compound, space group, system, functional, result, experiment
quartz (SiO2), P3221, +3% (0001) biaxial strain, DFT-PBE, static dielectric constant 5, "unstrained SiO2 (quartz, P3121): static permittivity 4.5 (at 1.8 GHz)"
Li3AgB4C4, P2/m, -, DFT (r2SCAN), calculated band gap Eg 0.7 eV, -
TaZn2, Fd-3m, -, DFT-PBEsol, electronic density of states near the Fermi level (within about 0.2 eV) 0.382 states/eV per atom, -
Ag2TaNbO6, R3, +3% biaxial (0001) strain at constant perpendicular cell length, hybrid DFT (HSE06), calculated minimum direct band gap 3.753 eV, -
NbTiSi4, F222, on the lattice of HfTiSi4, optB88-vdW, electronic density of states near the Fermi level (within about 0.2 eV) 0.274 states/eV per atom, -
AgGaSSe, -, sheet, DFT (LDA), electronic density of states near the Fermi level (within about 0.2 eV) 0.635 states/eV per atom; average in-plane Young's modulus Y2D 20.11 N/m, -
rock-salt PbTe, Fm-3m, P = 3 GPa, GFN1-xTB (tight binding), volume per atom 29 Å^3/atom, PbTe (Fm-3m) at ambient pressure: volume 33.73 Å³/atom (diffraction)
Ti2GeSi3, Aem2, in the W2GeSi3 lattice, DFT (LDA), electronic density of states near the Fermi level (within about 0.4 eV) 0.770 states/eV per atom, -
fcc Ni, -, -, DFT (LDA), volume per atom 10 Å^3/atom, volume 10.94 Å³/atom (diffraction)
ScTaS2, P-3m1, +4.5% biaxial (11-20) strain at constant perpendicular cell length, DFT-PBE, mean distance to the closest neighbouring atom 2.624 Å; shortest Ta–X distance (X in the first shell) 2.599 Å; longest Ta bond length in the first coordination shell 2.612 Å, -
Sc4In3N7, C2/m, -, DFT-PBE, shortest N–X distance (X in the first shell) 2.205 Å; longest N bond length in the first coordination shell 2.363 Å, -
Cr, Im-3m, -, DFT (r2SCAN), volume per atom 11 Å^3/atom, volume 11.99 Å³/atom (diffraction)